According to r²SCAN, Mo₂Re (space group P3̄m1) has a calculated band gap of 0.00 eV. In the lab, Mo2Re (phase not stated) shows a band gap of 0 eV (a metal, no gap).
According to evGW0, beta-BeO has a calculated band gap of 11.08 eV. In experiments on BeO (wurtzite, P63mc), the band gap is 10.6 eV.
At the r²SCAN level, La₃VO₇ (space group Cm) shows a calculated band gap of 2.69 eV.
At the r²SCAN level, Mg₁₀Ti₄TaCO₉N₅ (space group P3m1) shows a calculated band gap of 0.00 eV.
According to HSE, GeS₂ (space group I4̄2d) has a calculated band gap of 3.70 eV. Experiment gives GeS2 (phase not stated) a band gap of 3.4 eV.
According to DD-r²SCANH, orthorhombic CaTiO3 (space group Pnma) has a calculated band gap of 4.32 eV. Experiment gives it a band gap of 3.4 eV (ceramic, approximate).
At the HSEsol level, CsCuZnTiSe₄ (space group Pc) shows a calculated band gap of 2.66 eV.
At the r²SCAN level, BeCo2O4 (space group P63mc) shows a calculated band gap of 1.62 eV.
According to r²SCAN, ZrTi₂Mo (space group Fm3̄m) has a calculated band gap of 0.00 eV.
According to r²SCAN+rVV10, CoSn₃F₃ (space group Pm3̄m) has a calculated band gap of 1.17 eV.
At the HSE level, FeAl₂N₃ (space group I4̄m2) shows a calculated band gap of 2.90 eV.
At the HSE level, zinc-blende GaSb (space group F-43m) shows a calculated band gap of 0.88 eV. As measured, it has a band gap of 0.68 eV (300 K).
According to HSE, KTlRe2O8 (space group P-1) has a calculated band gap of 4.21 eV.
According to HSE, Ag₃Hg₂AsI₄ (space group I4̄m2) has a calculated band gap of 1.18 eV.
According to HSE, ScWB₄ (space group Pbam) has a calculated band gap of 0.32 eV.
According to HSE, Cs5SnSbP2 (space group Pnma) has a calculated band gap of 1.41 eV.
According to G0W0 with spin-orbit coupling, Si₂As₂O₇ (space group P3) has a calculated band gap of 7.77 eV.
According to r²SCAN, Pt4IrSe4 (space group P21/c) has a calculated band gap of 0.00 eV.
According to HSE, La₃PrSn₄O₁₄ (space group R3̄m) (remark: 4f levels left out) has a calculated band gap of 4.39 eV.
At the HSE level, KNa₉In₂O₈ (space group Pnma) shows a calculated band gap of 3.29 eV.
According to GGA-PBEsol, BeAl₃ (space group Pm3̄m) has a calculated band gap of 0.00 eV.
At the HSE level, Ba₄Re₆O₁₉ (space group I23) shows a calculated band gap of 0.00 eV.
According to HSE, GaN has a calculated band gap of 3.20 eV. In experiments on it, the band gap is 3.45 eV (298 K, direct).
According to HSE, As₂Se₃ (space group Ia3̄) has a calculated band gap of 1.91 eV. Measurements on As2Se3 (amorphous) find an optical gap of 1.76 eV (Tauc plot).